With LDA, we obtain for HgCaAsCl in R-3m a bulk elastic modulus of 61 GPa.
With r2SCAN, we obtain for NiAlP in F-43m a mean density of states in a window of roughly ±0.2 eV centred on EF of 0.148 states/eV per atom, a direction-averaged Drude plasma frequency of 2.638 eV and a ρ0λ averaged over transport directions of 37.41 10⁻¹⁶ Ω m².
Calculations on Cu2MgSiSe3Te in Cm with N12 (remark: without LO-TO splitting) yield an ω_max(Γ) of 402 1/cm.
Calculations on B4N2AsP in Pm with PBEsol yield a bulk elastic modulus of 215 GPa.
With HSE12, we obtain for rhombohedral Sb in R-3m (-1% biaxial strain in the (11-20) plane) an atomic volume of 30.8 Å³/atom. As measured, unstrained Sb (R-3m) has a volume of 29.96 Å³/atom (4 K, diffraction).
With PBEsol, we obtain for PdV3 in Cmmm a ν (Hill average) of 0.387, an isotropic aggregate VP of 5.850 km s⁻¹, a S-wave velocity of the polycrystalline material of 2.508 km s⁻¹ and an elastic-constant Debye temperature TD of 355.8 K.
Calculations on CoRuHfSc in F-43m with MACE-MPA-0 (machine-learned potential) yield an atomic volume of 16.1 Å³/atom.
With PET-OMat-S (machine-learned potential), we obtain for AlMn3Cr2 in P4/mmm (at 20 GPa) (remark: without LO-TO splitting) an ω_max(Γ) of 436 1/cm.